Formula  Space group  System  Theory  Remark  Result  observed
zinc mercury telluride Zn5HgTe6  #1  -  GLLB-SC  doubtful: the gap is so narrow that the bands may be inverted  electron effective mass 0.04 electron masses  -
PbLaBiZrO6  R3  -  SevenNet-0 (machine-learned potential)  -  lowest optical phonon at the zone centre (negative if imaginary) 68.43 cm⁻¹  -
ordered ZnS0.75Te0.25  #160  6 GPa  PET-MAD-S 1.6 (machine-learned potential)  -  volume 20 Å³ per atom  -
hexagonal terbium sesquioxide  -  ε_biax = +2% in the (0001) plane, all other strains zero  HSE06 hybrid DFT  -  magnetic moment 2.4 μB per atom  -
chalcopyrite copper gallium disulfide  -  (110) biaxial strain, ε = -3.6%  DFT (PBEsol)  -  volume 17 Å³ per atom  unstrained CuGaS2 (I-42d): volume 18.75 Å³/atom (diffraction)
LuAgPb  P63mc  -  PET-OMat-S (machine-learned potential)  -  lowest optical phonon at the zone centre (negative if imaginary) 54.27 cm⁻¹  -
Ag4SiCS6  Pm  -  DFT (PBEsol)  doubtful: the gap is so narrow that the bands may be inverted  electron effective mass 0.45 electron masses  -
K2Hf2O5  C2/m  -  TPSS  -  formation energy -2.8 eV per atom  -
MgZrTe2  P63/mmc  at 0.5 GPa  r2SCAN meta-GGA  -  hole mass (harmonic mean over directions) 0.662 m_e  -
intermetallic RhPt5Ni4  #123  -  DFT (PBEsol)  -  elastic Debye temperature 354.7 K  -
AgNi2IO6  R3  -1% biaxial strain in the (0001) plane  HISS  not the ground state  volume 11 Å³ per atom  -
Ta2Re7  P-3m1  -  DFT (PBEsol)  -  elastic constant C33 516.8 GPa; elastic constant C44 136.2 GPa; Poisson's ratio (Hill average) 0.321; longitudinal speed of sound in a polycrystal 5.084 km/s; transverse speed of sound in a polycrystal 2.611 km/s; elastic Debye temperature 351.2 K  -
tungsten molybdenum selenide WMo2Se6  #187  ε_biax = +3% in the (0001) plane, all other strains zero  HSE06+D3  -  calculated band gap 1.1 eV  -
MgMo5S8  F-43m  on the lattice of MgMo5Se8  AM05  -  density of states within about 0.4 eV of the Fermi level 0.578 states/eV per atom  -
iron aluminum germanide Fe6AlGe  #187  magnetic moments reversed on every other (0001) plane  PBEsol+SOC  -  density of states within about 0.2 eV of the Fermi level 1.319 states/eV per atom; largest spin moment on one atom 1.537 μB; largest orbital moment on one atom, in size 0.052 μB; energy relative to the ferromagnetic start 102.5 meV per Fe atom  -
magnesium cadmium mercury sulfide MgCd2HgS4  #156  -  DFT (PBEsol)  doubtful  static dielectric constant 11  -
ordered VS0.5Se1.5  #31  (001) biaxial strain, ε = +3%  r2SCAN+rVV10  -  lattice constant a 3.437 Å; lattice constant b 6.091 Å; lattice constant c 11.82 Å; density 4.976 g/cm³; mean distance to the nearest neighbour 2.420 Å; shortest distance from Se to its first shell of neighbours 2.455 Å  -
palladium cadmium oxide Pd4CdO8  #166  -  MGGAC  -  density of states within about 0.4 eV of the Fermi level 0.633 states/eV per atom  -
intermetallic CaTlSn4  #71  -  PET-OMat-S (machine-learned potential)  doubtful: it relaxed to a cell whose proportions differ from the given one's by over 8%  lowest optical phonon at the zone centre (negative if imaginary) 39.03 cm⁻¹  -
Pb2MnWO6  P21/c  -  DFT (PBEsol)  not the ground state  volume 13 Å³ per atom  -
β-Mn-type Al2Mo3C  -  uniaxially strained by +1.6% along [111]  r2SCAN meta-GGA  -  density of states within about 0.4 eV of the Fermi level 0.633 states/eV per atom; energy relative to the unstrained cell 3.076 meV/atom; uniaxial stress, positive in tension 4.974 GPa  -
copper zinc germanide Cu9Zn2Ge  #123  -  optB88-vdW  -  volume 13 Å³ per atom  -
rhodium tin sulfide RhSnS  #14  -  HSE06 hybrid DFT  -  onset of strong absorption (10 per μm) 1.201 eV; reflectance at 589 nm 46.43 %; refractive index at 589 nm 4.473; extinction coefficient at 589 nm 1.856; refractive index at 193 nm 1.497; extinction coefficient at 193 nm 2.100  -
ZrAu4  I4/m  -  EAM (force field)  -  shear modulus (Hill average) 16.10 GPa; Young's modulus (Hill average) 46.45 GPa; elastic constant C11 151.3 GPa; elastic constant C12 118.6 GPa; elastic constant C13 132.5 GPa; elastic constant C33 139.1 GPa  -